DFT results

According to PBEsol, ordered Cs1.5K1.5P in No. 166 has an energy of formation of -0.05 eV/atom.
According to MACE-MPA-0 (machine-learned potential), Pb3Be2S5 in I4/mmm (remark: doubtful: it relaxed to a cell whose proportions differ from the given one's by over 8%) has an energy of formation of -0.38 eV/atom.
At the PET-OMat-S (machine-learned potential) level, Ga4Au4PdNi3Pt4 in No. 107 shows an energy of formation of -0.30 eV/atom.
At the BEEF-vdW level, Pd3Sb2 in No. 72 shows a density of states within about 0.2 eV of the Fermi level of 0.410 states/eV per atom.
According to PET-MAD-S 1.6 (machine-learned potential), CaGeBr6 in No. 225 has a bulk modulus of 24 GPa.
According to r²SCAN, Sb2TeO6 in No. 41 has a volume of 13.6 Å³/atom.
According to PET-OMat-S (machine-learned potential), Sc4GeAsTe2 in P2/m has a shear modulus (Hill average) of 41.81 GPa, a Young's modulus (Hill average) of 104.6 GPa, a Poisson's ratio (Hill average) of 0.251, a longitudinal speed of sound in a polycrystal of 4.918 km/s, a transverse speed of sound in a polycrystal of 2.837 km/s and an elastic Debye temperature of 328.4 K.
At the r²SCAN+D3(BJ) level, carbon diselenide in No. 167 (at 1 GPa) shows a volume of 26.5 Å³/atom.
At the MN12-SX level, PdS5 in No. 12 shows a calculated band gap of 1.17 eV.
According to r²SCAN, MgZn2Au8 in No. 12 (remark: without LO-TO splitting) has a top optical phonon of 246 cm-1.
At the HSE06 level, SnMg4Te4Se in No. 8 shows a lattice constant a of 23.49 Å, a lattice constant b of 4.472 Å, a lattice constant c of 6.572 Å, a density of 3.942 g/cm³, a mean distance to the nearest neighbour of 2.729 Å and a β of the conventional cell of 100.7 °.
According to r²SCAN, PtBaN in No. 131 has an elastic constant C33 of 128.1 GPa, an elastic constant C44 of 33.20 GPa, a Poisson's ratio (Hill average) of 0.311, a longitudinal speed of sound in a polycrystal of 4.179 km/s, a transverse speed of sound in a polycrystal of 2.188 km/s and an elastic Debye temperature of 264.3 K.
According to GW (G₀W₀@r²SCAN), ZrPbIn2O6 in No. 146 (on the lattice of Sc2PbZrO6) has an onset of strong absorption (10 per μm) of 4.426 eV, a reflectance at 589 nm of 13.70 %, a refractive index at 589 nm of 2.175, an extinction coefficient at 589 nm of 0.000, a refractive index at 193 nm of 2.710 and an extinction coefficient at 193 nm of 0.971.
According to rVV10, C10H12N2 in Cc (at 0.5 GPa) has a lowest optical phonon at the zone centre (negative if imaginary) of 38.92 cm⁻¹.
At the r²SCAN level, NiBaC2O6 in No. 166 (remark: not the ground state) shows a net moment of 0.20 μB/atom.
At the rev-vdW-DF2 level, 1T-hafnium ditelluride in No. 164 (+1.6% uniaxial strain along [11-20]) shows a density of states within about 0.2 eV of the Fermi level of 0.282 states/eV per atom, a mean Fermi velocity of 4.390 10⁵ m/s, an energy relative to the unstrained cell of 1.501 meV/atom and a uniaxial stress, positive in tension of 1.072 GPa.
According to HSE06, PtOsCaSi2 in No. 119 has a density of states within about 0.2 eV of the Fermi level of 0.228 states/eV per atom.
At the SevenNet-l3i5 (machine-learned potential) level, Hg2Pb3S5 in No. 12 shows an energy of formation of -0.32 eV/atom.
According to PBEsol, Fe2Rh5Pt in I4/mmm (+1.5% biaxial strain in the (001) plane) has a net moment of 0.95 μB/atom.
According to HSE06, Au5Mn in No. 38 (remark: not the ground state) has a calculated band gap of 0.00 eV.
According to HSE06+D3(BJ), C36H30N4 in No. 2 (remark: doubtful: the cell isn't fully relaxed) has a volume of 9.5 Å³/atom. When C36H30N4 (P-1) is measured, the volume is 10.29 Å³/atom (296 K, diffraction).
At the PET-OMAD-S+D3(BJ) (machine-learned potential) level, In2Ga3Y3N8 in No. 10 shows a lowest optical phonon at the zone centre (negative if imaginary) of -138.4 cm⁻¹.
At the PBEsol level, CoRuMoNb in No. 216 (+2.4% uniaxial strain along [111], other dimensions held) shows an orbital moment of the most magnetic element of 0.065 μB, an energy relative to the unstrained cell of 6.484 meV/atom and a uniaxial stress, positive in tension of 5.540 GPa.
At the r²SCAN level, NiRu3Co2 in Amm2 shows an energy of formation of 0.16 eV/atom.